DFT results

compound & space group & system & functional & volume [Å^3/atom] & observed \\
\hline
ZrRh2Cu & P4/mmm & - & vdW-DF3-opt1 & 14.6 & - \\
Ag3 Ba1 Y2 & P4/mmm, no. 123 & - & mBEEF & 27.0 & - \\
ZnInAlS4 & I-4 & +3% biaxial strain in the (100) plane & DFT (r2SCAN) & 23.3 & - \\
Ag1 Mo1 Rh1 W1 & Pmmm, no. 47 & - & hybrid DFT (HSE06) & 15.1 & - \\
Bi2 O5 Sn1 & Cmc2$_{1}$, no. 36 & - & hybrid DFT (HSE06) & 16.4 & - \\
Cu1 Pt1 Sc1 & Cmcm, no. 63 & - & DFT (r2SCAN) & 16.4 & - \\
coloradoite (mercury(II) telluride) & - & at a pressure of 4 GPa & Stillinger-Weber (force field) & 31.0 & HgTe (F-43m) at ambient pressure: volume = 33.70 Å³/atom (diffraction) \\
C2 Ge1 Sn1 & Cmmm, no. 65 & - & SevenNet-l3i5 (machine-learned potential) & 14.6 & - \\
Rh2 Ta1 Zn1 & I4/mmm, no. 139 & - & DFT-PBEsol & 14.3 & - \\
ScInGaN3 & P3m1 & - & WC & 11.1 & - \\
Be1 Bi1 Na1 & P6$_{3}$/mmc, no. 194 & - & hybrid DFT (HSE06) & 24.7 & - \\
As3 Cd2 P1 Si2 & C2, no. 5 & - & HISS+SOC & 22.9 & - \\
Al1 Cd1 In1 Sc1 & Pmmm, no. 47 & - & PET-MAD-S 1.6 (machine-learned potential) & 20.3 & - \\
Ag4 Sb1 Sn1 & P4/mmm, no. 123 & +1% equibiaxial strain in (110) & DFT (r2SCAN) & 20.5 & - \\
C2 In1 S1 Ti4 & P$\bar{6}$m2, no. 187 & - & SevenNet-l3i5 (machine-learned potential) & 13.9 & - \\
As2 Bi1 Y3 & P$\bar{3}$m1, no. 164 & - & PET-OMat-S (machine-learned potential) & 26.9 & - \\